Simulation summary

Formula	Space group	System	Functional	Remark	Static dielectric constant	experimental value
phoenicochroite (CrPb2O5)	-	+0.8% uniaxial strain along [100]	r2SCAN meta-GGA	-	26.2	-
hexagonal ordered W0.5Mo0.5Te2	P-6m2	-	PBEsol+D3(BJ)	doubtful	20.1	-
cubic ordered BaZr0.5Ti0.5O3	Fm-3m	-	DFT (PBEsol)	-	103.0	-
pyrite-type cadmium peroxide	-	-	DFT (PBEsol)	-	9.8	-
trigonal BaAg2S2	P-3m1	-	DFT (PBEsol)	doubtful	15.3	-
tetragonal BaCdPF	P4/nmm	-	DFT (PBEsol)	doubtful	18.4	-
rhombohedral ordered Mg0.5Zn0.5O	R-3m	-3% uniaxial strain along [0001], other dimensions held	DFT (PBEsol)	-	14.2	-
orthorhombic ordered Mg0.75Zn0.25O	Cmmm	-	DFT (PBE)	-	13.7	-
titanium dioxide-II	Pbcn	-	DFT (PBEsol)	-	65.5	TiO2 (rutile, P42/mnm): static permittivity = 90 (microwave substrate)
ceria (cerium dioxide)	Fm-3m	+4.5% uniaxial strain along [111]	DFT (PBE)	-	32.6	unstrained CeO2 (Fm-3m): static permittivity = 26 (bulk)
trigonal ordered In0.25Al0.75N	P3m1	-1.5% biaxial strain in the (0001) plane, other dimensions held	DFT (PBEsol)	-	9.4	-
GaAl2As3	P3m1	on the lattice of GaAl2P3	DFT (PBEsol)	-	11.5	-
cubic potassium fluorosilicate	Fm-3m	+3% biaxial strain in the (001) plane	r2SCAN meta-GGA	-	5.5	-
trigonal CaZn2P2	P-3m1	+1.5% biaxial strain in the (11-20) plane, other dimensions held	DFT (PBEsol)	doubtful	20.3	-
tetragonal HfSi5N8	I-4	-	DFT-LDA	-	13.9	-
cubic rubidium selenide	-	-	r²SCAN+D3(BJ)-ATM	-	5.6	-
rocksalt silver chloride	-	-	DFT (PBE)	-	15.2	static permittivity = 11.15 (295 K)
rhombohedral PbTiO3 (PTO)	R3m	-	DFT (PBEsol)	-	218.8	PbTiO3 (P4mm): static permittivity = 200 (ceramic, approximate)
wurtzite aluminum arsenide	P63mc	+0.75% uniaxial strain along [1-100]	DFT-LDA	-	11.5	unstrained AlAs (zincblende, F-43m): static permittivity = 10.1 (298 K)
hexagonal ordered W0.5Mo0.5S2	P-6m2	+1% uniaxial strain along [1-100]	PBE+D3(BJ)	-	12.3	-
orthorhombic ordered AlSe0.5S0.5	Pmn21	-0.5% uniaxial strain along [001]	DFT (PBE)	-	9.2	-
zincblende aluminum antimonide	-	-3% uniaxial strain along [111], other dimensions held	DFT (PBE)	doubtful	13.1	unstrained AlSb (F-43m): static permittivity = 11 (300 K)
tetragonal SrCa2F6	I4/mmm	+2% biaxial strain in the (001) plane	DFT (PBE)	-	10.0	-
ScAlN2	R3m	+0.75% biaxial strain in the (10-10) plane	DFT (PBEsol)	-	11.3	-